DFT results

In2GeSiO7 (Cm, No. 8), -2.25% biaxial strain parallel to (001)
functional: HSE06@PBE
theoretical lowest direct bandgap: 4.506 eV

Fe2BiScO6 (R3, No. 146)
functional: PET-OMat-S (machine-learned potential)
GH: 63.19 GPa
polycrystalline Young's modulus (Hill): 164.4 GPa
elastic stiffness c11: 259.7 GPa
elastic stiffness c12: 128.9 GPa
elastic stiffness c13: 80.82 GPa
elastic stiffness c33: 177.0 GPa

ZnPtY2 (P4/mmm, No. 123), +1% biaxial strain parallel to (001), zero out-of-plane strain
functional: SevenNet-l3i5 (machine-learned potential)
ΔE vs. the undeformed cell: 2.552 meV atom⁻¹
average in-plane stress (tensile positive): 1.799 GPa

C (Fd-3m), +2% biaxial strain in the (001) plane
functional: PBEsol
mean atomic volume: 6 Å³ per atom
expt.: unstrained C (Fd-3m): volume = 5.67 Å³/atom (323 K, diffraction)

Mo3N2 (R3m, No. 160)
functional: r2SCAN+rVV10
mean atomic volume: 11 Å³ per atom

PbSnSi2P2As2 (Cm, No. 8)
functional: r2SCAN
density of states within about 0.4 eV of the Fermi energy: 0.320 states/eV per atom

NiO (R-3m)
functional: PBEsol
mean atomic volume: 9 Å³ per atom
expt.: NiO (Fm-3m): volume = 9.11 Å³/atom (diffraction)

rutile GeO2 (P42/mnm), started as rutile
functional: GW (G0W0 from PBE)
theoretical lowest direct bandgap: 3.265 eV
expt.: optical gap = 5.35 eV (rutile, direct-allowed transition)